Calculated properties

SevenNet-l3i5 (machine-learned potential) gives Ta8GaP3 (P422, no. 89) a ΔHf of -0.59 eV atom⁻¹. PBEsol gives MnCoF6 (R-3, no. 148) a computed smallest direct gap of 0.350 eV. rVV10 predicts that bismuth telluride (C2, no. 5) has a computed smallest direct gap of 0.354 eV. Measurements on Bi2Te3 (R-3m) find a smallest direct gap of 0.18 eV. r²SCAN predicts that M-type LuTaO4 (C2/c) (-0.5% biaxial strain in the (001) plane) (remark: doubtful) has an electron effective mass of 1.62 m0. r2SCAN+rVV10 predicts that C10HgMn2O10 (P-1) has a harmonic average of the effective mass of holes over crystal directions of 3.761 m0. r²SCAN predicts that Ge7S2SeTe4 (R3m, no. 160) (remark: doubtful: the gap is so narrow that the bands may be inverted) has an electron effective mass of 0.22 m0. RPA@r2SCAN predicts that Na2LaReN4 (I-4, no. 82) has a ΔHf of -0.55 eV atom⁻¹. r²SCAN predicts that bismuth niobate (Cmc21, no. 36) has an electron effective mass of 0.90 m0. MACE-MPA-0 (machine-learned potential) predicts that CoPt2 (I4/mmm, no. 139) ((001) in-plane biaxial strain of +1%) has a mean atomic volume of 14.4 Å³/atom. r²SCAN gives ilmenite NiTiO3 (R-3) (remark: not the ground state) a largest atomic spin magnetic moment of 1.656 μB. Experiment gives it an ordered moment of 2.25 μB (for Ni). PBEsol gives Cr2AgSe4 (Fd-3m) (spins tetrahedral) a net spin moment of 0.00 μB per atom. PBEsol+D3(BJ) predicts that CdZnSe2 (P3m1) (-3.6% biaxial strain in the (0001) plane) has a softest optical mode frequency at q = 0 (negative if unstable) of 32.14 cm-1.